Task: estimate the r2SCAN result for MnFe6Ga6 (Immm).
Answer: average volume per atom 13.7 Å³/atom

Q: What does r2SCAN+rVV10 give for GaO$_{6}$Sb$_{3}$ (No. 36)?
A: The average volume per atom is 15.4 Å³/atom.

Q: What does r2SCAN+rVV10 give for La$_{2}$SrTe$_{4}$ (No. 122)?
A: The average volume per atom is 33.0 Å³/atom.

Task: estimate the r2SCAN result for Cs$_{2}$F$_{5}$Sm (No. 62).
Answer: average volume per atom 20.8 Å³/atom

Task: estimate the r2SCAN+rVV10 result for MnNbSe5 (P21/m).
Answer: average volume per atom 22.0 Å³/atom

Q: What does vdW-DF-cx give for Pt$_{2}$Se$_{3}$ (No. 166)?
A: The average volume per atom is 19.7 Å³/atom.

Task: estimate the r2SCAN result for NiGaO3 (P-1).
Answer: average volume per atom 9.4 Å³/atom

Q: What does r2SCAN+rVV10 give for ILaPd (No. 164)?
A: The average volume per atom is 32.4 Å³/atom.

Q: What does r2SCAN give for BiGd$_{3}$O$_{3}$ (No. 12)?
A: The average volume per atom is 19.6 Å³/atom.

Task: estimate the r2SCAN result for Bi$_{15}$O$_{56}$ScZr$_{16}$ (No. 166).
Answer: average volume per atom 14.2 Å³/atom

Q: What does r2SCAN+rVV10 give for CuGa$_{5}$O$_{8}$ (No. 216)?
A: The average volume per atom is 10.2 Å³/atom.

Task: estimate the r2SCAN+U+rVV10 result for Ga$_{2}$NiO$_{4}$ (No. 74).
Answer: average volume per atom 10.0 Å³/atom

Task: estimate the r2SCAN+rVV10 result for Er6MnBi2 (P-62m).
Answer: average volume per atom 27.3 Å³/atom

Task: estimate the r2SCAN result for Mn$_{2}$Ta (No. 8) (spin polarisation off).
Answer: average volume per atom 12.9 Å³/atom
Measurements on Mn2Ta (P63/mmc) find a volume of 13.26 Å³/atom (diffraction).

Q: What does r2SCAN give for TaNb6Sb (Pm-3)?
A: The average volume per atom is 18.4 Å³/atom.

Task: estimate the r2SCAN result for GdRu2Si (Cmcm).
Answer: average volume per atom 16.7 Å³/atom

Q: What does r2SCAN+rVV10 give for CsSe$_{3}$Sn (No. 2)?
A: The average volume per atom is 33.9 Å³/atom.

Q: What does r2SCAN give for ErLiO$_{8}$W$_{2}$ (No. 13)?
A: The average volume per atom is 12.0 Å³/atom.

Task: estimate the r2SCAN result for AlSiZr$_{4}$ (No. 97).
Answer: average volume per atom 20.2 Å³/atom

Task: estimate the r2SCAN result for Ag$_{2}$HgO$_{4}$Si (No. 19) (spin polarisation off).
Answer: average volume per atom 14.2 Å³/atom

Task: estimate the PBEsol result for Hf$_{3}$InN (No. 63).
Answer: average volume per atom 17.4 Å³/atom

Q: What does r2SCAN give for SSeY (No. 71)?
A: The average volume per atom is 24.0 Å³/atom.

Task: estimate the rev-vdW-DF2 result for SbSe$_{6}$Ti$_{2}$ (No. 12).
Answer: average volume per atom 24.0 Å³/atom

Q: What does r2SCAN give for GaPr$_{2}$Pt$_{6}$ (No. 12)?
A: The average volume per atom is 18.9 Å³/atom.